Computed values

Y3TaN4 [Cmmm], on the lattice of Sc3TaN4 by r2SCAN meta-GGA -> λep 0.412, electron mean free path at room temperature 12.57 nm
Sr4As [Pm-3m], cell parameters taken from Ba4As by DFT (PBEsol) (remark: doubtful) -> λep 0.420, electron mean free path at room temperature 2.823 nm
MoVZr [Imma] by r2SCAN meta-GGA -> λep 0.544, electron mean free path at room temperature 3.089 nm
Rh2ZnGe [Fm-3m] by DFT (PBEsol) -> λep 0.267, electron mean free path at room temperature 12.00 nm
NiCu2 [Cmcm] by DFT (PBEsol) -> λep 0.066, electron mean free path at room temperature 40.69 nm
MoTi3Si2 [Cmmm] by r2SCAN meta-GGA -> λep 0.590, electron mean free path at room temperature 2.450 nm
AlNi4La [Cmmm] by DFT (PBEsol) -> λep 0.173, electron mean free path at room temperature 11.13 nm
WRh [Pmma] by r2SCAN meta-GGA -> λep 0.601, electron mean free path at room temperature 6.108 nm
NbP2 [Immm] by DFT (PBEsol) (remark: doubtful) -> λep 0.178, electron mean free path at room temperature 12.81 nm
MgZnCaBa [F-43m] by DFT (PBEsol) (remark: doubtful) -> λep 0.504
Zn3V [Pm-3m] by r2SCAN meta-GGA -> λep 0.150, electron mean free path at room temperature 12.25 nm
Mo3NbTaHf [Cmm2], cell parameters taken from TiTaNbMo3 by DFT (PBEsol) -> λep 0.626, electron mean free path at room temperature 7.122 nm
Ba3Sr [Fm-3m] by r2SCAN meta-GGA -> λep 0.301, electron mean free path at room temperature 7.148 nm
Mo2TiTa [Cmmm] by r2SCAN meta-GGA -> λep 0.821, electron mean free path at room temperature 3.776 nm
Ir7Mo [Fm-3m] by r2SCAN meta-GGA -> λep 0.387, electron mean free path at room temperature 8.446 nm
TiTaNi [Fmmm] by r2SCAN meta-GGA -> λep 0.645, electron mean free path at room temperature 2.135 nm
Zr3Ga [Pmmn] by r2SCAN meta-GGA -> λep 0.904, electron mean free path at room temperature 1.698 nm
Zr4Ti2N3 [Cm], cell parameters taken from Ti2Nb4N3 by DFT (PBEsol) -> λep 0.594, electron mean free path at room temperature 2.086 nm
rocksalt ZrN [Fm-3m] by DFT (PBEsol) -> λep 0.689, electron mean free path at room temperature 6.046 nm [measured: electron–phonon coupling constant 0.627 (by McMillan's formula from the critical temperature)]
CuPt2 [C2/c], cell parameters taken from Al2Cu by r2SCAN meta-GGA -> λep 0.550, electron mean free path at room temperature 4.505 nm
PtRhRu2 [P2/m] by r2SCAN meta-GGA -> λep 0.590, electron mean free path at room temperature 4.499 nm
Sn3PdY2 [Cm] by r2SCAN meta-GGA -> λep 0.761, electron mean free path at room temperature 2.471 nm
CuScMg2 [F-43m], cell parameters taken from Mg2ScPd by r2SCAN meta-GGA -> λep 0.258, electron mean free path at room temperature 8.429 nm
Ta2CN [Cmc21] by DFT (PBEsol) -> λep 0.437, electron mean free path at room temperature 5.218 nm